First-principles data

tetragonal B2PN (P-4m2)
functional: HSE06
θD from elastic constants: 1352 K

cubic Cs2NaAlF6 (Fm-3m), (001) biaxial strain, ε = -2%
functional: LDA
atomic volume: 14.6 Å³/atom
lab value: unstrained Cs2NaAlF6 (R-3m): volume 16.46 Å³/atom (diffraction)

B2 LiPd
functional: PET-MAD-S 1.6 (machine-learned potential)
atomic volume: 13.0 Å³/atom
lab value: volume 13.31 Å³/atom (diffraction)

CsTl2BiF6 (R3)
functional: PET-MAD-S 1.6 (machine-learned potential)
E_form: -2.41 eV/atom

orthorhombic NbGa (Cmmm)
functional: PET-MAD-S 1.6 (machine-learned potential)
remark: doubtful: it relaxed to a cell whose proportions differ from the given one's by over 8%
arithmetic mean of the Voigt and Reuss shear moduli: 65.59 GPa
E_Hill: 166.9 GPa
Poisson's ratio νH in the Hill approximation: 0.272
polycrystalline P-wave velocity: 5.064 km s⁻¹
polycrystalline shear wave velocity: 2.832 km s⁻¹
θD from elastic constants: 368.6 K

hexagonal BeO (P63/m)
functional: PBEsol
E_form: -2.74 eV/atom
lab value: BeO (α, P63mc): formation enthalpy -145.4 kcal/mol (298 K)

SiGeO4 (C2/c)
functional: r2SCAN
atomic volume: 12.4 Å³/atom

monoclinic Cs2Cd2OSe2 (C2/m)
functional: OFR2
electron effective mass m*: 0.23 m0